Calculated properties

Calculations on yttrium scandium telluride (YScTe2) in R-3m, no. 166 with SevenNet-0 (machine-learned potential) (remark: without LO-TO splitting) yield a highest Γ-point phonon frequency of 201 1/cm.
Experiment gives Sc3BSn (Pm-3m) a volume of 19.10 Å³/atom (diffraction). Calculations on Sc3BSn in Pm-3m, no. 221 with BLYP yield a cell volume per atom of 20.9 Å³/atom.
Calculations on Zn5Se4Te in I-4m2, no. 119 (-1% equibiaxial strain in (100)) with SevenNet-0 (machine-learned potential) yield a cell volume per atom of 24.5 Å³/atom.
Calculations on lithium silver antimonide (Li2AgSb) in Cmcm, no. 63 (+1.6% equibiaxial strain in (001)) with DFT (LDA) yield a strain energy of 2.156 meV/atom and a ⟨σ∥⟩ (tension positive) of 1.105 GPa.
In experiments on unstrained KYS2 (R-3m), the volume is 25.54 Å³/atom (293 K, diffraction). With DFT-r2SCAN, we obtain for potassium yttrium sulfide (KYS2) in R-3m, no. 166 (uniaxial strain ∥ [11-20]: +1.5%) a cell volume per atom of 26.1 Å³/atom.
Calculations on intermetallic Mo2Ni3Ag3 in Pm, no. 6 with DFT-PBE yield a calculated band-gap energy of 0.00 eV.
When unstrained Fe2MnSi (Fm-3m) is measured, a = 5.685 Å (polycrystal, 295 K, X-ray diffraction). Calculations on Heusler Fe2MnSi (uniaxial strain ∥ [111]: +2%) with DFT-PBEsol yield a lattice constant a of 5.542 Å, a calculated density of 7.602 g/cm³, an average nearest-neighbor distance ⟨dNN⟩ of 2.385 Å, a shortest bond length from Si to its first coordination sphere of 2.384 Å, a largest Si–ligand distance in the first coordination shell of 2.445 Å and a mean transverse normal strain of -0.428 %.
Calculations on HgZnSTe in P3m1 with PET-OMAD-S+D3(BJ) (machine-learned potential) yield a bulk modulus of 52 GPa.